| formula | symmetry | system | method | remark | result | experiment |
|---|---|---|---|---|---|---|
| C | Fd-3m | +1.5% biaxial strain in the (110) plane | DFT-PBEsol | - | static permittivity 5.9 | unstrained C (diamond, Fd-3m): static permittivity 5.7 (CVD) |
| Mg$_{2}$Zn$_{2}$SnGeO$_{8}$ | C2/m | - | DFT-r2SCAN | - | mean electronic relative permittivity 3.640; long-wavelength refractive index (mean over directions) 1.908 | - |
| TaTi$_{4}$VC$_{3}$ | P3m1 | - | DFT-r2SCAN | - | net moment 0.13 μB/atom | - |
| Ca$_{3}$BN$_{3}$ | P4/mmm | - | r²SCAN0 | - | volume 14.5 Å³/atom | volume 14.78 Å³/atom (diffraction) |
| Sc3P2Se | Immm | - | DFT-r2SCAN | - | volume 19.3 Å³/atom | - |
| ZrAuAl | P6$_{3}$/mmc | +1.5% uniaxial strain along [11-20] | DFT-r2SCAN | - | volume 18.5 Å³/atom | - |
| CrWPt$_{2}$ | C2/m | - | DFT-HSE06 | - | theoretical band gap 0.00 eV | - |
| MgCdZn2Se3S | Cm | - | WC | - | theoretical band gap 1.29 eV | - |
| Li$_{2}$MgSnSe$_{4}$ | P2/m | - | r²SCAN+SOC | doubtful: the gap is so narrow that the bands may be crossed or inverted | theoretical band gap 0.12 eV | Li2MgSnSe4 (orthorhombic diamond-like, Pmn21): band gap 2.62 eV (powder, 300 K, UV-vis-NIR diffuse reflectance) |
| MgMo$_{4}$AlC$_{2}$ | P$\bar{6}$m2 | - | DFT-PBEsol | - | phonon-limited resistivity at 300 K 18.6 μΩ cm | - |
| ZnH$_{2}$CdO$_{2}$Cl$_{2}$ | P3m1 | - | r²SCAN+D4 | - | static permittivity 9.7 | - |
| TaAl2 | P6222 | at 10 GPa | DFT-r2SCAN | - | density of states within about 0.2 eV of the Fermi level 0.568 states/eV per atom | - |
| Cs$_{2}$N$_{3}$I | P4/mbm | - | DFT-PBEsol | - | shear modulus (Hill average) 8.43 GPa; Young's modulus (Hill average) 21.30 GPa; elastic constant C11 27.04 GPa; elastic constant C12 10.45 GPa; elastic constant C13 9.12 GPa | - |
| Be$_{2}$CdPbSe$_{4}$ | I$\bar{4}$ | - | HISS | - | lowest optical phonon at the zone centre (negative if imaginary) 51.52 cm⁻¹ | - |
| InGa$_{5}$PBi$_{5}$ | P3m1 | - | DFT (LDA) | - | density of states within about 0.4 eV of the Fermi level 0.177 states/eV per atom | - |
| InFeNAs | R3m | - | DFT-PBEsol | doubtful | spin polarisation near the Fermi level -20.95 % | - |